## ordered Ge0.25Sn0.75O2 [P312, #149]
SCAN results
calculated smallest direct gap: 2.756 eV

## TiTaNb2Co4 [Amm2, #38]
DFT-PBEsol results
volume: 13.4 Å³ per atom

## ordered Ge0.5Si2.5N4 [Pm, #6], +2% axial strain along [100] at fixed cross-section
PET-OMat-S (machine-learned potential) results
energy relative to the unstrained cell: 4.833 meV/atom
uniaxial stress, positive in tension: 7.048 GPa

## Sr3In [Fm-3m, #225]
DFT-PBE results
lattice constant a: 8.660 Å
density: 3.862 g/cm³
mean distance to the nearest neighbour: 3.750 Å

## ordered GaP0.5As0.5 [Pmn21, #31]
DFT-r2SCAN results
bulk modulus: 81 GPa

## MgCd2 [Fd-3m, #227], using the MgZn2 cell parameters
DFT-r2SCAN results
Poisson's ratio (Hill average): 0.321
longitudinal speed of sound in a polycrystal: 6.428 km/s
transverse speed of sound in a polycrystal: 3.298 km/s
elastic Debye temperature: 436.0 K

## PbSrHf2O6 [P-6m2, #187], using the PbSrPt2O6 cell parameters
DFT-PBEsol results
remark: doubtful
hole mass (harmonic mean over directions): 1.230 m_e

## InAl2As3 [P3m1, #156]
DFT-r2SCAN results
remark: without LO-TO splitting
top optical phonon: 372 cm⁻¹

## Sr2GaTaO6 [I4/m, #87], +0.5% (001) biaxial strain
DFT-PBE results
volume: 12.7 Å³ per atom
experimental value: unstrained Sr2GaTaO6 (I4/m): volume 12.27 Å³/atom (298 K, diffraction)

## ordered Ta0.5Nb0.5C [P-6m2, #187], using the TaNbN2 cell parameters
DFT-PBE results
mean distance to the nearest neighbour: 2.201 Å
mean distance from the C site to its 6 nearest neighbours: 2.231 Å

## Mg4As2O9 [P-3]
DFT-PBE results
remark: doubtful
hole mass (harmonic mean over directions): 2.371 m_e

## SrHfO3 [P63/mmc, #194]
DFT-r2SCAN results
hole mass (harmonic mean over directions): 1.657 m_e

## ordered CdS0.5Se0.5 [P3m1, #156]
GLLB-SC results
calculated band gap: 1.58 eV

## Pb3HfTi2O9 [Cmmm, #65], at 2 gigapascals
BLYP results
volume: 13.5 Å³ per atom

## trigonal Te [P3121]
PBE+D3 results
volume: 32.9 Å³ per atom
experimental value: volume 33.99 Å³/atom (diffraction)

## wurtzite GaP [P63mc]
DFT (LDA) results
energy relative to the zinc blende structure: 8.67 meV/atom